Computed values

1. Ca$_{4}$O$_{3}$F$_{2}$ (space group No. 12), (110) slab, 12.6-Å-thick slab: DFT-PBEsol surface energy 1.45 J/m²
2. ordered Si$_{0.5}$Ge$_{0.3}$Sn$_{0.2}$ (space group No. 8), neutral silicon-site vacancy (site 1 of 5), relative to the pure elements, supercell of 30 atoms: optB88-vdW (remark: doubtful: it includes the strain energy of another functional's geometry) formation energy 1.82 eV
3. Co (space group P6/mmm), (0001) surface, 4.0 Å film: hybrid DFT (HSE06) (remark: doubtful: the run may have ended in a false, metastable or unconverged electronic or spin state) work function 5.21 eV; vs experiment: Co (hcp, P63/mmc): work function 5.1 eV ((0001) face, 300 K, photoemission)
4. Mg$_{3}$RhCu$_{2}$ (space group No. 164), (10$\bar{1}$0) slab, 3.8-Å-thick slab: DFT (r2SCAN) work function 3.51 eV
5. Y$_{2}$NbIr$_{3}$ (space group No. 194), scandium replacing yttrium, 1/12 substitution: DFT (r2SCAN) (remark: doubtful: it includes the strain energy of another functional's geometry) substitution energy 0.01 eV
6. PbSnTe$_{2}$ (space group No. 51), neutral tin-on-lead antisite defect, relative to the pure elements, supercell of 32 atoms: PET-OMat-S (machine-learned potential) formation energy 0.26 eV
7. Sr$_{3}$Pd$_{4}$Sb$_{4}$ (space group No. 71), neutral antimony-site vacancy (5-fold site), relative to the pure elements, supercell of 33 atoms: DFT (r2SCAN) formation energy 2.88 eV
8. ordered W$_{0.5}$Mo$_{0.5}$S$_{1.25}$Te$_{0.75}$ (space group No. 156): hybrid DFT (HSE06) calculated widest gap near the Fermi level 0.263 eV, calculated gap between filled and empty levels 0.263 eV
9. Sc$_{4}$HfN$_{5}$ (space group No. 71), (010) slab, 8.9-Å-thick slab: DFT (r2SCAN) mean distance to the nearest neighbour 2.183 Å, distance between the film's outermost nuclei 6.722 Å, shortest distance between two atoms 2.086 Å
10. monoclinic PbGeN₆Br₂ (space group Pm, No. 6): SevenNet-l3i5 (machine-learned potential) formation energy 0.08 eV per atom
11. SrMg$_{2}$Sn$_{4}$ (space group No. 2), germanium replacing tin (site 4 of 4), 1/16 substitution: DFT-PBEsol density of states within about 0.4 eV of the Fermi level 0.413 states/eV per atom
12. nickel monogermanide (space group No. 191), (10$\bar{1}$0) slab, 5.7-Å-thick slab: WC work function 4.52 eV
13. CoAl2TeO8 (space group Cmmm): DFT-PBEsol density of states within about 0.4 eV of the Fermi level 0.195 states/eV per atom, spin polarisation near the Fermi level -66.81 %, largest spin moment on one atom 0.607 μB
14. ordered Ga$_{0.2}$Al$_{0.8}$P$_{0.2}$As$_{0.8}$ (space group No. 44): vdW-DF-cx (remark: doubtful: it includes the strain energy of another functional's geometry) formation energy -0.44 eV per atom
15. Ba$_{2}$Zn$_{4}$Ga$_{3}$Ge (space group No. 21), mercury replacing gallium (5-fold site), 1/9 substitution: TM (remark: doubtful: it includes the strain energy of another functional's geometry) substitution energy 0.13 eV
16. Nb8Se3S (space group I4mm): DFT (r2SCAN) (remark: doubtful: it includes the strain energy of another functional's geometry) energy of mixing from Nb2Se and Nb2S in the P4/nmm structure 2.451 meV/atom
17. HfPdTe4 (space group P-3m1), P substituting for Te (next to 3 Pd), 1 in 16: PBEsol+DMFT largest lasting moment of a d shell in the paramagnet 0.029 μB, largest instantaneous moment of a d shell 0.843 μB
18. Hf$_{2}$Zr$_{2}$N$_{3}$ (space group No. 8), sulfur replacing nitrogen (site 3 of 6), 1/18 substitution: MS0 (remark: doubtful: it includes the strain energy of another functional's geometry) substitution energy 2.16 eV
19. Ti$_{8}$GaC$_{4}$ (space group No. 87): hybrid DFT (HSE06) formation energy -0.81 eV per atom
20. Al$_{2}$Ge$_{2}$O$_{7}$ (space group No. 11), antimony replacing germanium (site 1 of 2), 1/8 substitution: MACE-MPA-0 (machine-learned potential) substitution energy 1.80 eV
21. YScAg$_{4}$ (space group No. 123), (101) slab, 10.0-Å-thick slab: optB86b-vdW density of states within about 0.2 eV of the Fermi level 0.577 states/eV per atom
22. MgHgS2 (space group Cm), (010) surface, 3.8 Å film: HISS electron affinity 3.39 eV
23. ordered Hf$_{0.75}$Zr$_{0.25}$S$_{0.5}$Se$_{1.5}$ (space group No. 6), 2D slab, layer count 1: DFT (LDA) hole mass (harmonic mean over directions) 0.174 m_e
24. Cd6ZnTe7 (space group R3m), neutral Cd vacancy (site 5 of 6), 42-atom cell, from the pure elements: SevenNet-0 (machine-learned potential) formation energy 1.66 eV